Calculated properties

orthorhombic ZnHg4Se2Te3 in Imm2 / r²SCAN / lattice parameter a: 4.464 Å / lattice constant b: 4.489 Å / length of lattice vector c: 31.50 Å / ρ: 7.411 g cm⁻³ / average nearest-neighbor distance: 2.711 Å / minimum interatomic distance: 2.542 Å
tetragonal GaFe4Hf5(110) surface in P4/mmm, slab thickness = 8.8 Å / r²SCAN / magnetic moment per atom: 0.33 μB/atom
rhombohedral Sn2MgAs2(11-20) surface in R-3m, slab thickness = 4.0 Å / rVV10 / specific surface energy: 0.57 J/m^2
orthorhombic Zn6La2SiGe in Amm2 / PBEsol / polycrystalline longitudinal sound velocity: 4.841 km s⁻¹ / transverse acoustic velocity vT in polycrystalline form: 2.864 km s⁻¹ / θD from elastic constants: 357.5 K
rhombohedral Rh3MnCa2 in R-3m, neutral manganese-on-rhodium antisite defect (MnRh), 36-atom supercell / PBEsol / DOS within ~0.4 eV of EF: 0.746 states/eV per atom / spin polarization near the Fermi level: -2.35 % / net μ_spin per cell: 3.642 μB / largest local magnetic moment (spin contribution): 3.284 μB
tetragonal Zn3Ru in I4/mmm / HSE06 / calculated electronic band gap: 0.00 eV
Sc2Pd2Ag in P4/mbm, (100) surface, 11.0 Å film / r²SCAN / specific surface energy: 1.49 J/m^2
hexagonal InGaO3 in P63/mmc, Hg substituting for In, 1 in 8 / r²SCAN / lattice parameter a: 3.327 Å / length of lattice vector c: 12.09 Å / ⟨d⟩ from the doped site to its 6 NNs: 2.280 Å / change in average atomic volume: 0.795 %
hexagonal ZrO(10-10) surface in P-62m, slab thickness = 7.6 Å / r²SCAN / DOS within ~0.2 eV of EF: 0.534 states/eV per atom
hexagonal IrTiGe in P-6m2 / PBEsol+DMFT / largest lasting magnetic moment of any d shell in the paramagnetic regime: 0.204 μB / largest equal-time local magnetic moment of any d shell: 1.615 μB / quasiparticle mass renormalisation: 1.169
orthorhombic InCu3BaS4 in Ama2, gallium atom occupying an indium lattice site (GaIn), substitution level 1/4 / r²SCAN / calculated maximum gap around the Fermi energy: 1.251 eV / calculated energy gap between occupied and unoccupied states: 1.251 eV; vs experimental value: undoped InCu3BaS4 (Ama2): band gap = 2.02 eV (UV-vis diffuse reflectance)
monoclinic MoW4S7Se3 in Cm, neutral tungsten self-interstitial (W_i), 30-atom host supercell, chemical potentials taken from the elemental phases / PBEsol (remark: doubtful: it includes the strain energy of another functional's geometry) / formation energy E_f: 4.12 eV
orthorhombic Ga8CuMg2 in Cmmm, aluminum atom occupying a gallium lattice site (AlGa) (site 2 of 3), substitution level 1/24 / r²SCAN / lattice parameter a: 5.871 Å / lattice constant b: 5.988 Å / length of lattice vector c: 10.81 Å / ⟨d⟩ from the doped site to its 12 NNs: 2.908 Å / change in average atomic volume: -0.240 %
Sb8Te3 in C2/m, neutral Sb vacancy (site 2 of 4), 33-atom cell / r2SCAN+D3(BJ) / DOS within ~0.4 eV of EF: 0.278 states/eV per atom
triclinic Ru5V in P1 / r²SCAN / lattice parameter a: 2.708 Å / lattice constant b: 5.042 Å / length of lattice vector c: 6.340 Å / ρ: 11.40 g cm⁻³ / average nearest-neighbor distance: 2.627 Å / mean interatomic distance between vanadium and its 12 nearest neighbouring atoms: 2.670 Å
monoclinic CuCa2Ge2 in C2/m, hafnium atom occupying a calcium lattice site (HfCa) (11-fold site), substitution level 1/12 / HSE06 / ΔE_sub: 0.39 eV